Calculated properties

r2SCAN+rVV10 predicts that alpha-SnS (Pnma) has a lattice constant a of 11.27 Å, a lattice constant b of 3.966 Å, a lattice constant c of 4.411 Å, a density of 5.080 g/cm³, a mean distance to the nearest neighbour of 2.629 Å and a mean distance from S to its 3 nearest neighbours of 2.644 Å. Measurements on it find a = 11.19, b = 3.98, c = 4.33 Å (295 K, synchrotron powder XRD, on the paper's own axes) and a density of 5.197 g/cm³ (herzenbergite, calculated from X-ray cell).

MS-PBEl gives zinc incorporated on the gallium sublattice (Zn_Ga) (14-fold site) in ScRuGa3 (Pm-3m) (1-in-18 replacement) (remark: doubtful: it includes the strain energy of another functional's geometry) a substitution energy of 0.29 eV.

GGA-PBEsol predicts that a (101) film of CrAl4 (about 12 Å thick ({215} on the underlying tetragonal axes), with Ga for the outermost Al) (remark: doubtful) has a magnetic moment of 0.22 μB per atom.

MS1 predicts that the (100) surface of ThRuSi3 (I4mm) (8.4 Å film) has a calculated band gap of 0.00 eV.

GGA-PBEsol predicts that a neutral Al vacancy in AuCu3Al2 (C2/c) (48-atom cell) has a density of states within about 0.4 eV of the Fermi level of 0.240 states/eV per atom.

HSE gives mercury incorporated on the aluminum sublattice (Hg_Al) (next to 6 Al and 6 Nb) in HfNb7Al2C6 (P3m1) (12.5% Hg substitution) a density of states within about 0.4 eV of the Fermi level of 0.171 states/eV per atom.

HSE predicts that a LaCoGeN(100) slab (P4/nmm) (7.6 Å thick) (remark: doubtful: it includes the strain energy of another functional's geometry) has a surface energy of 1.49 J/m².

r²SCAN gives bismuth incorporated on the selenium sublattice (Bi_Se) in Cu3SbSe4 (P-43m) (1-in-16 replacement) a lattice constant a of 5.692 Å, a mean distance from the doped site to its 4 nearest neighbours of 2.710 Å and a change in volume per atom of 1.786 %.